[r2SCAN meta-GGA] Ba4Fe3TiO12 (Cm, no. 8): net spin moment = 0.0 μB/atom
[r2SCAN meta-GGA] Sc5PtP (P3m1): net spin moment = 0.1 μB/atom
[PBE0] Rb2MgHgF6 (Fm-3m, no. 225): net spin moment = 0.0 μB/atom
[r2SCAN+rVV10] Cs2SnF6 (cesium hexafluorostannate) (P-3m1, no. 164): net spin moment = 0.0 μB/atom
[r2SCAN+rVV10] InAlSb2 (P-4m2, no. 115): net spin moment = 0.0 μB/atom
[r2SCAN meta-GGA] AgMgPtO4 (Imma, no. 74): net spin moment = 0.0 μB/atom
[DFT (PBE)] perovskite YTiO3: net spin moment = 0.2 μB/atom [lab value: saturation moment per atom = 0.166 μB (single crystal)]
[HSE06 hybrid DFT] Li2CoInO4 (C2/m): net spin moment = 0.0 μB/atom
[r2SCAN+U] RbVMo2O8 (P-3m1, no. 164): net spin moment = 0.0 μB/atom
[r2SCAN+U] Cu2Ni2MnF10 (P2_1/c, no. 14): net spin moment = 0.0 μB/atom
[r2SCAN meta-GGA] Li6O(O2)2 (P31m): net spin moment = 0.0 μB/atom
[DFT (PBE)] Zr6TiMo9Si2 (P-3m1, no. 164): net spin moment = 0.0 μB/atom
[r2SCAN meta-GGA] zinc-blende magnesium telluride: net spin moment = 0.0 μB/atom
[r2SCAN0] K2NiF4-type Rb2MgF4: net spin moment = 0.0 μB/atom
[HSE06 hybrid DFT] kesterite-type CZTS: net spin moment = 0.0 μB/atom
[r2SCAN+U+rVV10] V8O7F2 (R-3m): net spin moment = 1.4 μB/atom
[r2SCAN+D4] SOCl2 (P21/c): net spin moment = 0.0 μB/atom
[r2SCAN meta-GGA] Gd6PdGa2 (Immm): net spin moment = 0.0 μB/atom
[r2SCAN+rVV10] CsCoP (P4/nmm, no. 129) (remark: the magnetic order is undecided): net spin moment = 0.1 μB/atom
[r2SCAN+rVV10] PON (phosphorus oxynitride) (C2, no. 5): net spin moment = 0.0 μB/atom
[r2SCAN meta-GGA] Fe3Cr5S12 (P-1, no. 2): net spin moment = 0.5 μB/atom
[r2SCAN+rVV10] KPd3Br7 (P2, no. 3): net spin moment = 0.0 μB/atom
[r2SCAN meta-GGA] V2Be3Si (Cmcm, no. 63): net spin moment = 0.0 μB/atom
[r2SCAN+rVV10] Cd3AsI3 (Cm): net spin moment = 0.0 μB/atom
[r2SCAN meta-GGA] LiMnF4 (I4_1md, no. 109): net spin moment = 0.7 μB/atom
[DFT (PBE)] TiNiGe (Pnma, no. 62): net spin moment = 0.0 μB/atom
[r2SCAN meta-GGA] Na2S (sodium sulfide) (C2/c, no. 15): net spin moment = 0.0 μB/atom
[r2SCAN+U] CuCrF6 (P21/c): net spin moment = 0.1 μB/atom
[r2SCAN+rVV10] Sr2NbO3N (Cmcm, no. 63): net spin moment = 0.0 μB/atom
[r2SCAN meta-GGA] BaCaHf2O6 (I-42m, no. 121): net spin moment = 0.0 μB/atom
[r2SCAN+rVV10] RbAuSe (Pmma, no. 51): net spin moment = 0.0 μB/atom
[r2SCAN meta-GGA] InCr3S6 (R3, no. 146): net spin moment = 0.9 μB/atom